PBEsol gives Pb3Ge2Te5 (R-3m) (+2% biaxial strain in the (10-10) plane) a mean atomic volume of 30.9 Å3/atom. PBEsol predicts that Li2Ta2P3Cl3 (Amm2) has a mean atomic volume of 18.0 Å3/atom. SevenNet-0 (machine-learned potential) gives ordered Cd0.75Zn0.25S (P-43m) a mean atomic volume of 24.6 Å3/atom. PET-OMat-S (machine-learned potential) gives trigonal Te (P3121) a mean atomic volume of 35.2 Å3/atom. In the lab, Te (P3121) shows a volume of 33.77 Å³/atom (diffraction). PBE predicts that Fe5NiO8 (R-3m) (remark: not the ground state) has a mean atomic volume of 10.7 Å3/atom. PBE gives Nb5C2N3 (Immm) (+1.2% biaxial strain in the (001) plane) a mean atomic volume of 11.2 Å3/atom. PBE gives BaSrIn2O5 (Cc) (+1.5% uniaxial strain along [100]) a mean atomic volume of 16.9 Å3/atom. PBEsol gives tetragonal PbTiO3 (P4mm) (+1.6% uniaxial strain along [110]) a mean atomic volume of 12.5 Å3/atom. Measurements on unstrained PbTiO3 (P4mm) find a volume of 12.68 Å³/atom (298 K, diffraction). PBE gives 2H-silicon carbide (-1% biaxial strain in the (0001) plane) a mean atomic volume of 10.3 Å3/atom. When unstrained SiC (P63mc) is measured, the volume is 10.34 Å³/atom (diffraction). PBEsol gives ordered CdS0.75Te0.25 (P3m1) (-1.2% biaxial strain in the (0001) plane) a mean atomic volume of 26.6 Å3/atom. PBEsol predicts that NdNi3C (Pm-3m) (at 1.5 GPa) has a mean atomic volume of 12.4 Å3/atom. PET-OMat-S (machine-learned potential) gives Mg2GeSiN4 (Pc) (+0.75% uniaxial strain along [010]) a mean atomic volume of 11.5 Å3/atom. PBE gives barium iron niobate (P4/mmm) a mean atomic volume of 14.0 Å3/atom. PBEsol gives In2Bi (P6/mmm) a mean atomic volume of 28.5 Å3/atom. r2SCAN gives PbRhPAs (P3m1) a mean atomic volume of 24.3 Å3/atom. PBEsol gives MoNb4N5 (Immm) a mean atomic volume of 10.4 Å3/atom. PBEsol predicts that white tin (tin) (-0.8% uniaxial strain along [110]) has a mean atomic volume of 27.3 Å3/atom. In the lab, unstrained Sn (I41/amd) shows a volume of 27.05 Å³/atom (diffraction). MACE-MPA-0+D3(BJ) (machine-learned potential) predicts that Cs2BiSbO4 (C2) (C2 order with 100% unlike pairs) has a mean atomic volume of 23.7 Å3/atom. r2SCAN predicts that Zn2AsBr (R3m) has a mean atomic volume of 25.6 Å3/atom. LDA gives Zn3S2Se (P3m1) a mean atomic volume of 20.0 Å3/atom. PBEsol gives ordered Hg0.5Zn0.5Se (P6_3mc) a mean atomic volume of 25.6 Å3/atom. PBE predicts that trigonal barium disilicide (-1.5% biaxial strain in the (0001) plane) has a mean atomic volume of 25.0 Å3/atom. In the lab, unstrained BaSi2 (P-3m1) shows a volume of 25.20 Å³/atom (diffraction). EAM (force field) predicts that Co5Ag6Cu (P3m1) (-2.4% biaxial strain in the (10-10) plane) has a mean atomic volume of 14.1 Å3/atom. PBE gives NiAl2 (Immm) (-1.6% biaxial strain in the (001) plane) a mean atomic volume of 13.4 Å3/atom.